{"compound": "VSb2", "space_group": "I4/mcm", "method": "r2SCAN+D3(BJ)", "V/N [A^3/atom]": 19.6, "experiment": "volume 20.18 Å³/atom (293 K, diffraction)"}
{"compound": "theta-Al2O3", "space_group": "C2/m", "system": "-2% biaxial strain in the (001) plane", "method": "PET-MAD-S 1.6 (machine-learned potential)", "V/N [A^3/atom]": 9.1, "experiment": "unstrained Al2O3 (C2/m): volume 9.37 Å³/atom (diffraction)"}
{"compound": "Pt5Ta", "space_group": "C2/m", "system": "-3% equibiaxial strain in (001)", "method": "PBEsol", "V/N [A^3/atom]": 14.9}
{"compound": "O3Sb2", "space_group": "P21/c", "system": "-2.4% equibiaxial strain in (010)", "method": "PET-OMat-S+D3(BJ) (machine-learned potential)", "V/N [A^3/atom]": 15.8, "experiment": "unstrained O3Sb2 (Fd-3m): volume 17.10 Å³/atom (diffraction)"}
{"compound": "SnV", "space_group": "I4/mmm", "method": "SG4", "V/N [A^3/atom]": 18.6}
{"compound": "RbKBr2", "space_group": "Fm-3m", "method": "LDA", "V/N [A^3/atom]": 29.6}
{"compound": "Ta3W2Zr", "space_group": "P4/mmm", "method": "PBEsol", "V/N [A^3/atom]": 17.6}
{"compound": "CaSrZn", "space_group": "P4/nmm", "method": "AM05", "V/N [A^3/atom]": 33.9}
{"compound": "wurtzite ZnO", "space_group": "P63mc", "system": "+1.2% biaxial strain in the (10-10) plane", "method": "HSE06", "V/N [A^3/atom]": 12.1, "experiment": "unstrained ZnO (P63mc): volume 11.90 Å³/atom (293 K, diffraction)"}
{"compound": "Cs2BrClF2", "space_group": "I4mm", "method": "HSE06", "V/N [A^3/atom]": 31.3}
{"compound": "Sr2TiPbO6", "space_group": "C2/m", "method": "HSE06", "V/N [A^3/atom]": 13.1}
{"compound": "anatase (O2Ti)", "system": "-1.6% equibiaxial strain in (001)", "method": "Buckingham (force field)", "V/N [A^3/atom]": 11.2, "experiment": "unstrained O2Ti (I41/amd): volume 11.37 Å³/atom (298 K, diffraction)"}
{"compound": "PtS2Se2Ti", "space_group": "P-3m1", "system": "6 GPa", "method": "r2SCAN+D3(BJ)", "V/N [A^3/atom]": 18.1}
{"compound": "ScHf2B6", "space_group": "P6/mmm", "method": "r2SCAN-L", "V/N [A^3/atom]": 9.9}
{"compound": "Ca3Sn2PbSe6", "space_group": "C2/m", "method": "PBEsol", "V/N [A^3/atom]": 26.3}
{"compound": "CdGeIn4O8", "space_group": "R3m", "method": "LDA", "V/N [A^3/atom]": 13.6}
{"compound": "AlC2NbTi2", "space_group": "P3m1", "method": "r²SCAN", "V/N [A^3/atom]": 12.9}
{"compound": "SrRuIrSe6", "space_group": "P312", "method": "PBEsol", "V/N [A^3/atom]": 22.5}
{"compound": "Al3GaW4Zr4", "space_group": "Amm2", "method": "SOGGA11", "V/N [A^3/atom]": 18.6}
{"compound": "Au2InLaO4", "space_group": "P-3m1", "method": "rev-vdW-DF2", "V/N [A^3/atom]": 17.4}
{"compound": "Al4Sb3Se", "space_group": "Pmm2", "method": "PBEsol", "V/N [A^3/atom]": 22.2}
{"compound": "HSbSi", "space_group": "R3m", "method": "rev-vdW-DF2", "V/N [A^3/atom]": 23.1}
{"compound": "Rb4OBr2", "space_group": "I4/mmm", "method": "PBEsol", "V/N [A^3/atom]": 35.6, "experiment": "volume 36.52 Å³/atom (diffraction)"}
{"compound": "CuRh2Ta", "space_group": "P4/mmm", "method": "PET-OMat-S (machine-learned potential)", "V/N [A^3/atom]": 14.3}